Calculations on PdK2H4 [I4/mmm] with r²SCAN yield a volume of 18.4 Å³ per atom.
Calculations on CuPt-ordered In2AsSb with WC yield a lowest optical phonon at the zone centre (negative if imaginary) of 36.02 cm⁻¹.
Calculations on In4PAs2Sb [I-42m] with r²SCAN yield a lowest optical phonon at the zone centre (negative if imaginary) of 51.78 cm⁻¹.
With PET-MAD-S 1.6 (machine-learned potential), we obtain for orthorhombic InS [Pnnm] ((001)-plane biaxial strain: -2.25%) (remark: doubtful: it relaxed to a cell whose proportions differ from the given one's by over 8%) a volume of 23.9 Å³ per atom. Experimentally, unstrained InS (Pnnm) has a volume of 23.29 Å³/atom (diffraction).
Calculations on GeCl2 [P-3m1] with rVV10 yield an elastic constant C33 of 24.06 GPa and an elastic constant C44 of 8.05 GPa.
Calculations on a sheet of PtTe2 with GGA-PBEsol yield an ionization potential of 4.76 eV.
Calculations on Al5InAs6 [P3m1] with AM05 yield a volume of 24.2 Å³ per atom.
With PET-OMat-S (machine-learned potential), we obtain for Ti6BSn2 [P-62m] an elastic constant C44 of 82.62 GPa.
With GGA-PBEsol, we obtain for GaInCu2O4 [P-3m1] a mean electron mass of 0.46 electron masses.
Calculations on VCoSnO4 [Imma] with PBE+U yield a lattice constant a of 6.010 Å, a lattice constant b of 6.261 Å and a lattice constant c of 9.307 Å.
With GGA-PBEsol, we obtain for La2ScAlO6 [P4/mmm] an energy of formation of -3.43 eV per atom.
Calculations on AlInO3 [Imma] ((010)-plane biaxial strain: +2%) with HSE06@PBE yield a calculated band gap of 2.97 eV.
With HSE03, we obtain for Cd2SeTe [R3m] a calculated smallest direct gap of 0.914 eV.
With r2SCAN+rVV10, we obtain for PtZn [Pm-3m] a volume of 14.0 Å³ per atom. Measurements on PtZn (P4/mmm) find a volume of 14.40 Å³/atom (diffraction).
Calculations on Co2CuLiO4 [C2/m] with GGA-PBEsol yield a volume of 9.7 Å³ per atom.
With SevenNet-l3i5 (machine-learned potential), we obtain for Ca2ZrTiO6 [P4/mmm] (at 9 GPa) a volume of 12.5 Å³ per atom.